TlInCl2 (space group Fm-3m)
functional: HSE06
calculated bandgap: 2.12 eV

lithium yttrium double tungstate (space group P2/c)
functional: r2SCAN
cell volume per atom: 12.2 Å³/atom

half-Heusler lithium zinc arsenide (space group F-43m)
functional: HSE06
calculated lowest direct bandgap: 1.60 eV
expt.: band gap 1.5 eV (direct)

Y4Pd3 (space group I-43d)
functional: a learned potential, quasi-harmonic to first order, on a structure that the potential relaxed and DFT didn't
thermal expansion coefficient along the c axis at 300 K from a machine-learned potential: 11.2 ×10⁻⁶ K⁻¹

SrCd2Si2 (space group I4/mmm)
functional: r2SCAN
logarithmic moment ω_log of the Eliashberg spectral function at the r2SCAN level: 11.7 meV
intrinsic London penetration depth calculated with r²SCAN: 64 nm
r2SCAN superconducting coherence length in the clean limit: 7893 nm
twice the first moment of the Eliashberg function α²F(ω) in r2SCAN: 117 meV²

KAg3O2 (space group Ibam)
functional: HSE06
calculated bandgap: 1.75 eV

thallium bismuth disulfide (space group P63/mmc)
functional: r2SCAN
crystal density: 7.27 g cm⁻³
energy above the lowest-energy combination of other phases: -22 meV per atom
E_coh: 3.06 eV atom⁻¹

SrPd3 (space group Pm-3m)
functional: r2SCAN
calculated bandgap: 0.00 eV

BaSi3 (space group P63/mmc)
functional: r2SCAN+rVV10
spin polarization P of the electric current (P < 0 for minority spin): 0.0 %
square root of the Fermi-surface average of v_F²: 9.08 10⁵ m/s
minimum plasma energy ħω_p over all directions: 2.80 eV
resistivity–mean free path product: 14.6 10⁻¹⁶ Ω m²
product of bulk resistivity and mean free path along the most favourable axis: 6.5 10⁻¹⁶ Ω m²
ρ0λ along the worst transport axis: 38.5 10⁻¹⁶ Ω m²

LaRu2Ge2 (space group I4/mmm)
functional: PET-OMat, quasi-harmonic to first order (on a structure that the potential relaxed and DFT didn't)
direction-averaged linear CTE at 300 K (MLIP): 9.5 ×10⁻⁶ K⁻¹
mean Grüneisen constant at 300 K using a machine-learned force field: 1.60
linear thermal expansion coefficient along the a axis at 300 K from a machine-learning potential: 3.9 ×10⁻⁶ K⁻¹
linear thermal expansion coefficient along the b axis at 300 K from a machine-learned potential: 3.9 ×10⁻⁶ K⁻¹
thermal expansion coefficient along the c axis at 300 K from a machine-learned potential: 20.8 ×10⁻⁶ K⁻¹

Sr2Mg2CuP3 (space group P63/mmc)
functional: HSE06
calculated bandgap: 1.21 eV

LiNi2ZnB2 (space group Amm2)
functional: r2SCAN
calculated bandgap: 0.00 eV

hafnium(III) nitride (space group P63/mmc)
functional: r2SCAN+rVV10
crystal density: 13.86 g cm⁻³
E_coh: 7.70 eV atom⁻¹
electronic DOS g(EF): 0.22 per eV per atom
expt.: HfN (Fm-3m): density 14 g/cm³ (theoretical density); HfN (cubic, Fm-3m): cohesive energy 7.57 eV per atom (atomization energy from thermochemical data at 298 K)

KNaSn2O3 (space group P1)
functional: PBEsol
enthalpy of formation: -1.44 eV atom⁻¹

LiTiRuGe (space group F-43m)
functional: r2SCAN
enthalpy of formation: -0.52 eV atom⁻¹

BaAuGe (space group P-6m2)
functional: PBEsol
phonon-limited electrical resistivity at 300 K in the lowest-resistivity direction: 58.02 uOhm cm
electrical resistivity anisotropy ratio (max/min): 6.77
ρph(77 K) from Ziman's resistivity formula: 18.42 uOhm cm
phonon-limited temperature coefficient of resistivity α (300 K): 0.34 % per K
τ_Drude(300 K): 3.7 fs
ħω_p (PBEsol): 4.06 eV

RbOsReO8 (space group I-4)
functional: r2SCAN
crystal density: 4.29 g cm⁻³
energy above the lowest-energy combination of other phases: 28 meV per atom
E_coh: 5.11 eV atom⁻¹

LuY(BO3)2 (space group R-3)
functional: r2SCAN
electron DOS mass: 2.61 mₑ
smallest principal value of the conduction-band effective mass tensor: 1.18 mₑ
m*e along the heaviest axis: 1.18 mₑ
energy separation to the next conduction band at the CBM: 0.60 eV
DOS effective mass md* for holes: 4.09 mₑ
mh* along the lightest direction: 1.55 mₑ

Cs2AgSbCl6 double perovskite (space group Fm-3m)
functional: HSE06+D3
cell volume per atom: 29.8 Å³/atom
expt.: volume 30.32 Å³/atom (213 K, diffraction)

Ca2HfTiN4 (space group Pmm2)
functional: an independent-particle absorption spectrum (r2SCAN+rVV10, shifted to HSE06's gap)
birefringence value (Δn) at λ = 589 nm: 0.131
refractive index at 589 nm: 2.78
calculated energy of the absorption threshold above the fundamental gap: 0.06 eV

Ni7FeO8 (space group Fm-3m)
functional: r2SCAN+U
magnetization M: 0.12 μB/atom

PbReO4Cl (space group P3m1)
functional: r2SCAN
calculated bandgap: 2.97 eV

SrRuZnH6 (space group F-43m)
functional: HSE06
calculated lowest direct bandgap: 3.79 eV

cubic perovskite BaNbO3 (space group Pm-3m)
functional: HSE06
enthalpy of formation: -2.90 eV atom⁻¹

SBr4 (space group Pmmn)
functional: r2SCAN+rVV10
magnetization M: 0.00 μB/atom

LiYSe2 (space group Cm)
functional: r2SCAN+rVV10 with independent particles and HSE06's gap, where absorption reaches 1 per μm
remark: by direct transitions alone, 1.35 eV above the indirect gap
E(α = 1 μm⁻¹): 2.87 eV

zirconium trisulphide (space group P21/m)
functional: r2SCAN+rVV10
remark: without LO-TO splitting
top zone-centre optical mode: 537 cm-1
expt.: highest zone-centre phonon 527 cm⁻¹ (monoclinic ZrS3 type, Raman spectroscopy)

BaPd5 (space group P6/mmm)
functional: isotropic Eliashberg theory in PBEsol
isotropic Eliashberg Tc: 0.0 K

AgAu3S2 (space group R-3m)
functional: HSE06
calculated lowest direct bandgap: 2.37 eV

barium metaniobate (space group R3m)
functional: r2SCAN
electronic part of the relative permittivity at the r²SCAN level: 4.78

SnF3 (space group R-3)
functional: r2SCAN+rVV10 with independent particles and HSE06's gap, at 589 nm
birefringence at 589 nm (if below the direct band gap): 0.026
refractive index at 589 nm (for photon energies below the direct gap): 1.69

NiSeS (space group P213)
functional: r2SCAN
crystal density: 5.59 g cm⁻³
energy above the lowest-energy combination of other phases: 18 meV per atom
E_coh: 3.74 eV atom⁻¹